First-principles data

| compound | space group | functional | volume [A^3/atom] | expt. |
|---|---|---|---|---|
| In4MgSc3 | I4/mmm, no. 139 | r²SCAN | 22.1 | - |
| SrAs2O6 | P-31m, no. 162 | r²SCAN | 12.5 | - |
| Ag3Cd | I4/mmm | r²SCAN | 17.9 | - |
| Cu2Y2Ge3 | Cmcm, no. 63 | r²SCAN | 18.6 | - |
| monoclinic Ga2O3 | - | r²SCANh | 10.4 | volume 10.44 Å³/atom (273 K, diffraction) |
| Nb2O2(SO4)3 | Pna21 | r²SCAN+rVV10 | 13.2 | volume 13.31 Å³/atom (153 K, diffraction) |
| Sr3SiO | Pnma | PBE0 | 25.6 | volume 25.54 Å³/atom (diffraction) |
| Cd2SiTe4 | I-42m | vdW-DF3-opt2 | 33.9 | - |
| BiPtTe | P213 | r²SCAN | 25.3 | - |
| CuTi2Si4 | Cmcm, no. 63 | r²SCAN | 13.8 | - |
| Sr3Sn2O7 | Cmc21 | r²SCAN | 14.2 | Sr3Sn2O7 (Cmcm): volume 14.12 Å³/atom (diffraction) |
| Pb5Pd6Ba3 | Immm, no. 71 | r²SCAN | 25.4 | - |
| FeSc6Sb2 | P-62m, no. 189 | r²SCAN | 22.2 | volume 21.81 Å³/atom (diffraction) |
| Cu2RhZr | Pmmn, no. 59 | r²SCAN+rVV10 | 14.4 | - |
| YCuTe2 | P2/m | r²SCAN+rVV10 | 27.5 | - |
| 3R-NbSe2 | - | vdW-DF3-opt2 | 21.6 | volume 21.62 Å³/atom (diffraction) |